DFT results

With Stillinger-Weber (force field), we obtain for ordered Cd0.5Hg0.5Te [P-4m2] (+2% biaxial strain parallel to (100)) an energy difference ΔE with respect to the unstrained lattice of 5.867 meV per atom and a mean biaxial stress (tension positive) of 1.373 GPa.

Calculations on a free-standing 2D crystal of Zr2TiS4Se2 with GGA-PBE yield a harmonic mean of the directional hole effective masses of 0.181 m₀.

With GGA-PBEsol, we obtain for Zn2Co3Fe3C2 [P4mm] (+1% biaxial strain parallel to (001)) a magnetic moment of 0.52 μB per atom.

With LAK, we obtain for CaMg2PBi [P3m1] (+1.2% biaxial strain parallel to (11-20)) a V/N of 26.5 Å³ per atom.

Calculations on 1T-tungsten ditelluride with PET-MAD-S 1.6 (machine-learned potential) (remark: doubtful: it includes the strain energy of another functional's geometry) yield an energy difference ΔE with respect to the trigonal prismatic 2H phase of 185.5 meV per atom.

With MACE-MPA-0 (machine-learned potential), we obtain for Cr3WO8 [Cmmm] (+0.8% biaxial strain parallel to (001)) an energy difference ΔE with respect to the unstrained lattice of 1.326 meV per atom and a mean biaxial stress (tension positive) of 2.444 GPa.

Calculations on ordered Ba0.5Sr0.5As2O6 [P2/m] with MACE-MPA-0 (machine-learned potential) (remark: without LO-TO splitting) yield a highest Γ-point phonon frequency of 713 cm-1.

Calculations on PdTiZr2Si4 [Pm] (-1.2% biaxial strain parallel to (001)) with GGA-PBE yield an electronic density of states near the Fermi level (within about 0.2 eV) of 0.565 states/eV per atom, an energy difference ΔE with respect to the unstrained lattice of 2.624 meV per atom and a mean biaxial stress (tension positive) of -2.214 GPa.

With GGA-PBEsol, we obtain for K2Te3 [Pnma] (+1.5% biaxial strain in the (001) plane) an energy difference ΔE with respect to the unstrained lattice of 0.986 meV per atom and a mean biaxial stress (tension positive) of 0.414 GPa.

Calculations on delta-Al3Pd2 [P-3m1] (-3% biaxial strain parallel to (11-20)) with GGA-PBE yield a calculated energy gap of 0.00 eV.

With HSE06@PBE, we obtain for MgGe3O7 [C2] a calculated energy gap of 4.72 eV.

Calculations on NiCoIrTa [Pmmm] with SevenNet-l3i5 (machine-learned potential) yield a shear modulus (VRH average) of 67.48 GPa, a Young's modulus E in the Hill approximation of 185.8 GPa, a VRH Poisson's ratio of 0.376, an isotropic aggregate V_P of 4.713 km s⁻¹, a transverse elastic wave velocity in the polycrystal of 2.099 km s⁻¹ and an elastic Debye temperature θ_D of 297.6 K.

In the lab, ZnS (P63mc) shows a volume of 19.81 Å³/atom (4-layer polytype, diffraction). With GGA-PBEsol, we obtain for 4H-zinc sulfide (starting from P63mc structure 1) a V/N of 19.1 Å³ per atom.

In the lab, unstrained Co (P63/mmc) shows a band gap of 0 eV (a metal, no gap). Calculations on α-cobalt [P63/mmc] (+0.8% biaxial strain parallel to (0001)) with GGA-PBEsol yield a calculated energy gap of 0.00 eV.

With DFT-LDA, we obtain for ordered SrHf0.5Ti0.5O3 [Amm2] (+0.75% biaxial strain parallel to (001)) a V/N of 12.7 Å³ per atom.

With DFT-LDA, we obtain for WNbS3Te [P3m1] (remark: doubtful: it includes the strain energy of another functional's geometry) a formation energy of -0.86 eV per atom.

With HSE, we obtain for a free-standing 2D crystal of CuSbBr4 a calculated direct band gap of 1.919 eV.

With GGA-PBEsol, we obtain for MnMg3O4 [Pm-3m] (remark: doubtful) a harmonic mean of the directional hole effective masses of 1.375 m₀.

Calculations on Ni5Pt3CoFe3 [Pmmm] (strained +2.25% in shear between [001] and [100]) with EAM (force field) yield an energy difference ΔE with respect to the unstrained lattice of 1.850 meV per atom and a tangential stress of 2.235 GPa.

Calculations on ilmenite-type manganese metagermanate (uniaxial strain ∥ [0001]: -2%) with PET-OMat-S (machine-learned potential) yield an energy difference ΔE with respect to the unstrained lattice of 2.685 meV per atom and a uniaxial stress σ (positive in tension) of -3.878 GPa.

With GFN1-xTB (tight binding), we obtain for ordered Sn0.1Si0.4Ge0.5 [Cm] a V/N of 23.9 Å³ per atom.

With GGA-PBEsol, we obtain for TiWO4 [Pmn21] (-2% biaxial strain parallel to (001)) a V/N of 10.6 Å³ per atom.

In the lab, unstrained Mg2Ni (Mg2Ni type, P6222) shows a density of 3.46 g/cm³. In the lab, unstrained Mg2Ni (hexagonal, P6222) shows a = 5.212, c = 13.247 Å. With GGA-PBEsol, we obtain for hexagonal Mg2Ni [P6222] (+1% biaxial strain in the (11-20) plane) a lattice parameter along the a axis of 5.171 Å, a c of 13.20 Å, a crystallographic density D_x of 3.525 g/cm³, an average nearest-neighbor distance of 2.623 Å, a minimum first-shell distance around Ni of 2.554 Å and a maximum first-shell bond length around nickel of 2.672 Å.

Experiment gives unstrained KCoF3 (Pm-3m) a volume of 13.49 Å³/atom (diffraction). With GGA-PBEsol, we obtain for potassium cobalt fluoride [P4/mmm] (uniaxial strain ∥ [110]: +0.8%) a V/N of 13.0 Å³ per atom.

Calculations on IrW3Ti4Si8 [Pm] with GGA-PBE yield an electronic density of states near the Fermi level (within about 0.4 eV) of 0.625 states/eV per atom.

Calculations on TaNbMn4 [F-43m] with SevenNet-0 (machine-learned potential) yield a bulk modulus B_0 of 198 GPa.

With MACE-MPA-0+D3(BJ) (machine-learned potential), we obtain for ZrHf2SSe5 [P3m1] (+1.6% biaxial strain parallel to (0001)) (remark: without LO-TO splitting) a highest Γ-point phonon frequency of 292 cm-1.

Calculations on Ge2SiN4 [Cc] (+3% biaxial strain in the (100) plane) with GGA-PBEsol yield a maximum first-shell bond length around germanium of 1.885 Å and a strain perpendicular to the (100) plane of -2.146 %.

Calculations on ordered CdS0.75Te0.25 [P3m1] (-2.4% biaxial strain parallel to (0001)) with r²SCAN yield a V/N of 27.0 Å³ per atom.

Calculations on InCuCs2I6 [Fm-3m] (pressure: 4 GPa) with r²SCAN (remark: without LO-TO splitting) yield a highest Γ-point phonon frequency of 158 cm-1.

Calculations on L12-ordered AgCu3 (+2% biaxial strain parallel to (001)) with GGA-PBEsol yield a wavenumber of the lowest-lying optical phonon at the Brillouin zone centre (negative if imaginary) of 119.3 cm-1.

Experimentally, TiO2 (rutile, P42/mnm) has a formation enthalpy of -944.75 kJ/mol (298.15 K, oxygen combustion calorimetry). With GGA-PBEsol, we obtain for titanium dioxide [P3221] a formation energy of -3.04 eV per atom.